According to rMS-RPBEl, 1T-TiSe2 (sheared by +4.5% between the [1-100] and [0001] axes) has a DOS within ~0.2 eV of EF of 0.244 states/eV per atom and a mean magnitude of the group velocity on the Fermi surface of 3.399 10⁵ m/s.

According to DFT-PBEsol, Ti4TaAg3 in P4/mmm has an average volume per atom of 17 A^3/atom.

At the DD-r2SCANH level, Hf2ZrSSe5 in Cm shows a calculated bandgap of 1.4 eV.

According to DFT-PBEsol, ordered Cs0.5K0.5MgSb0.25As0.75 in I4mm ((001) biaxial strain, ε = +1.5%) has an energy relative to the unstrained structure of 2.092 meV/atom and an average in-plane stress (σxx + σyy)/2 (tensile > 0) of 0.733 GPa.

At the DD-RSH-CAM level, Y2Ge2O7 in C2/m (+1% biaxial strain in the (001) plane) shows a calculated bandgap of 7.9 eV.

At the DFT-r2SCAN level, Mg4Zn3In in P4/mmm shows an average volume per atom of 19 A^3/atom.

At the WC level, PdIn in Pm-3m (-1.6% uniaxial deformation along [110]) shows a DOS within ~0.2 eV of EF of 0.361 states/eV per atom and a mean magnitude of the group velocity on the Fermi surface of 9.725 10⁵ m/s.

At the vdW-DF-cx level, HfAuZn2 in Fm-3m shows a calculated bandgap of 0.0 eV.

According to SOGGA, Hf2WAu in Cmmm has an average volume per atom of 18 A^3/atom.

According to DFT-HSE06, Li2HfBr6 in R-3 has a calculated bandgap of 4.1 eV.

At the DFT-r2SCAN level, MoW2N6 in C222 (remark: without LO-TO splitting) shows an ω_max(Γ) of 1189 cm^-1.

According to GFN1-xTB (tight binding), SiC in Imm2 (P = 10 GPa) has a softest optical mode frequency at q = 0 (negative if unstable) of 246.0 cm^-1.

At the DFT-r2SCAN level, AgCuAl2O4 in P-6m2 ((0001) biaxial strain, ε = -1%) shows an out-of-plane strain normal to (0001) of 0.282 %.

At the PBE0 level, ordered NaBr0.75I0.25 in Pm-3m shows an isotropic shear modulus μ (Hill approximation) of 11.04 GPa, a Young's modulus E in the Hill approximation of 27.74 GPa, an elastic constant C11 of 38.23 GPa, an elastic constant C12 of 9.36 GPa, an elastic constant C44 of 9.21 GPa and a Hill-averaged Poisson ratio of 0.257.

According to PBEsol+SOC, Zr2AlN3 in Immm has a DOS within ~0.2 eV of EF of 0.253 states/eV per atom.

At the DFT-PBEsol level, MoTaAlC in P-6m2 shows an elastic constant C33 of 333.8 GPa, an elastic constant C44 of 153.1 GPa, a Hill-averaged Poisson ratio of 0.234, a speed of sound (longitudinal, polycrystalline) of 6.253 km s⁻¹, a shear sound speed (polycrystalline) of 3.684 km s⁻¹ and a Debye temperature from elastic constants of 508.9 K.

At the DFT-HSE06 level, C15 Cr2Zr in Fd-3m shows an average volume per atom of 15 A^3/atom. Experimentally, it has a volume of 15.65 Å³/atom (diffraction).

According to DFT-r2SCAN, Y3Ru2Cd in P4/mmm (remark: doubtful) has a phonon-induced electrical resistivity parallel to the basal plane at 300 K of 15.12 micro-ohm cm and an electron-phonon coupling strength λ of 0.416.

According to r2SCAN+D3(BJ), ZrPtSSe3 in P3m1 ((0001) biaxial strain, ε = +1.5%) has an out-of-plane strain normal to (0001) of -1.294 %.

According to DFT-r2SCAN, VFe4Pd in F-43m (using the NbFe4Pd cell parameters) (remark: doubtful; without LO-TO splitting) has an ω_max(Γ) of 428 cm^-1.

According to PET-OMat-S (machine-learned potential), ordered Mg0.5Hg0.5Si0.5Ge0.5As2 in I-4 has an enthalpy of formation of -0.1 eV per atom.

According to r2SCAN+D3(BJ)-ATM, Al2SnSe in I-42d ((110) biaxial strain, ε = +3%) (remark: doubtful) has a static k value of 15.

At the r2SCAN+rVV10 level, Ti3S4Se2 in Cm shows an average volume per atom of 20 A^3/atom.

According to BEEF-vdW, La2Ag3AuSi4 in C222 (at 1.5 GPa) has a DOS within ~0.2 eV of EF of 0.264 states/eV per atom.